DFT results

| Formula | Symmetry | Case | measured | Method | Remark | Result |
|---|---|---|---|---|---|---|
| Ba2 Cs1 P2 Rb1 | P-4m2 | - | - | r2SCAN | - | electron band mass 0.30 m₀ |
| Cd5 S3 Te2 | Imm2 | under biaxial strain of +1.5% in the (010) plane | - | PBEsol | doubtful: two programs disagree under PBEsol | strain energy 2.744 meV per atom |
| Mg1 Mo1 N2 | P63/mmc | uniaxial strain ∥ [11-20]: +1% | - | HSE06 | - | electron band mass 0.50 m₀ |
| Cu1 Ge2 O5 | P-1 | - | - | r2SCAN | - | largest on-site spin moment 0.684 Bohr magnetons |
| Pd1 Ru1 Si1 | P4/nmm | in the unit cell of CoPdSi | - | r2SCAN | - | reflectivity at 589 nm 53.61 %; real part of the complex refractive index at 589 nm 2.334; extinction coefficient κ (λ = 589 nm) 3.002; real part of the complex refractive index at 193 nm 1.686; extinction coefficient κ (λ = 193 nm) 1.929 |
| Nb4Cr2IrRh | P4/mmm | - | - | SevenNet-l3i5 (machine-learned potential) | - | E_form -0.28 eV/atom |
| Ga8 Hf1 Mn3 | P3m1 | - | - | BLYP | - | magnetic moment per atom 0.85 μ_B/atom |
| Al3 Ni1 Y3 Zn2 | P-62m | uniaxial strain ∥ [0001]: +2% | - | vdW-DF3-opt1 | doubtful | strain energy 0.507 meV per atom |
| C6H12O6Re2S2 | P-1 | at 4 GPa | C6H12O6Re2S2 (P-1): a = 6.044, b = 7.345, c = 7.84 Å (single crystal, 173 K, single-crystal X-ray diffraction, on the paper's own axes) | r2SCAN+rVV10 | - | cell parameter a 5.710 Å; lattice parameter b 6.915 Å; c-axis lattice parameter 7.338 Å; density ρ 3.927 g cm⁻³; average nearest-neighbor distance 1.294 Å; shortest bond length from C to its first coordination sphere 1.083 Å |
| BeAg2SiTe3S | P1 | - | - | r2SCAN | - | hole conductivity effective mass (directional harmonic mean) 0.284 m₀; 50th-percentile optical transition energy 4.552 eV |
| Cl3 Co1 | R-3 | - | - | RPA@r2SCAN | - | E_form -0.74 eV/atom |
| Fe1 La2 Li1 O6 | R-3 | +1.5% uniaxial deformation along [0001], cell otherwise fixed | - | SevenNet-0 (machine-learned potential) | not the ground state | strain energy 1.212 meV per atom; uniaxial stress σ (positive in tension) 2.148 GPa |